monoclinic BiAgBaTe3 [P2_1/m], (010) surface plane, 9.0 Å thick layer
functional: DFT (PBEsol)
electron affinity: 3.6 eV

orthorhombic CaSr2Ba3 [Cmmm], (100) surface plane, 9.9 Å thick layer
functional: hybrid DFT (HSE06)
work function: 2.4 eV

orthorhombic NiRhMo2 [Pmmm], (110) surface plane, 4.4 Å thick layer
functional: r2SCAN+rVV10
surface energy: 2.8 J/m²

tetragonal InPd2Ti2 [P4/mbm], (100) surface plane, 11.0 Å thick layer
functional: r2SCAN+SOC
density of states within about 0.2 eV of the Fermi level: 1.029 states/eV per atom

mitrofanovite Pt3Te4, In on the Pt site (next to 6 Te), 1 in every 12 substituted
functional: TM
remark: doubtful: it includes the strain energy of another functional's geometry
substitution energy: 0.9 eV

trigonal Bi2Sn2Cu3Au [P3m1]
functional: PET-OMat-S (machine-learned potential)
shear modulus (Hill average): 19.41 GPa
Young's modulus (Hill average): 53.16 GPa
elastic constant C11: 88.04 GPa
elastic constant C12: 62.85 GPa
elastic constant C13: 50.94 GPa
elastic constant C33: 104.1 GPa

monoclinic Sn2TaHf2Se10 [C2/m], neutral Sn self-interstitial, supercell of 45 atoms
functional: HSE06+D3(BJ)
remark: doubtful: the cells may differ in a second way, such as a distortion that only some of them made, so their differences needn't come from the stated change
density of states within about 0.4 eV of the Fermi level: 0.162 states/eV per atom

inverse Heusler CoFe2Si [F-43m]
functional: HISS
magnetic moment: 1.5 μB per atom
experiment: saturation moment per atom 1.248 μB (inverse Heusler Xa (Hg2CuTi type))

CdSnO3 [Pnma], (100) surface, 5.6 Å film
functional: DFT-LDA
ionization energy: 6.4 eV

trigonal Zn5CdSeTe5 [P3m1], I on the Se site, 1 in every 4 substituted
functional: hybrid DFT (HSE06)
remark: doubtful
calculated widest gap near the Fermi level: 1.187 eV
net spin moment of the cell: 0.500 μB
largest spin moment on one atom: 0.026 μB

hexagonal SnNi2Sb [P-6m2], neutral Sb-site vacancy, 32 atoms per supercell, pure elements as reference
functional: hybrid DFT (HSE06)
remark: doubtful: it includes the strain energy of another functional's geometry
formation energy: 2.9 eV

orthorhombic ordered Sn0.25Ge0.75Te [Amm2]
functional: vdW-DF
volume: 35 Å³ per atom

Ga3AlP2Sb2 [C2], neutral Ga-on-Sb antisite, 32-atom cell
functional: DFT (PBEsol)
remark: doubtful
net spin moment of the cell: 0.214 μB
largest spin moment on one atom: 0.028 μB

TiRh2Si [I4/mmm]
functional: MACE-MPA-0 (machine-learned potential)
bulk modulus: 222 GPa

tetragonal CoMn3 [I4/mmm]
functional: MEAM (force field)
bulk modulus: 155 GPa

Ba3NF3 [P21/m]
functional: hybrid DFT (HSE06)
formation energy: -2.7 eV per atom

K2NaCrF6 [Fm-3m]
functional: DFT (r2SCAN)
formation energy: -3.2 eV per atom

rhombohedral CoIrLa6 [R-3], (10-10) surface plane, 7.8 Å thick layer
functional: hybrid DFT (HSE06)
remark: doubtful: it includes the strain energy of another functional's geometry
surface energy: 0.6 J/m²

TaIr2 [I41/amd]
functional: hybrid DFT (HSE06)
remark: doubtful: it includes the strain energy of another functional's geometry
formation energy: -0.8 eV per atom

cubic AlRu2Nb [Fm-3m], Ag on the Al site, 1 in every 8 substituted
functional: DFT (r2SCAN)
substitution energy: 3.6 eV

tetragonal Hg5Mn2 [P4/mbm]
functional: DFT-LDA
density of states within about 0.4 eV of the Fermi level: 0.723 states/eV per atom
spin polarisation near the Fermi level: -55.25 %
largest spin moment on one atom: 3.792 μB
experiment: ordered moment 4.5 μB (tetragonal, for Mn, 4.2 K)

Ag2HgSiS3Se [Cm], (010) surface, 7.9 Å film
functional: SCAN+rVV10
electron affinity: 4.5 eV

cubic SnGaCo [F-43m], Pb on the Ga site, 1 in every 8 substituted
functional: DFT (r2SCAN)
density of states within about 0.4 eV of the Fermi level: 0.690 states/eV per atom

cubic Ta [Im-3m], (311) surface plane, 3.5 Å thick layer
functional: DFT (PBEsol)
density of states within about 0.2 eV of the Fermi level: 1.438 states/eV per atom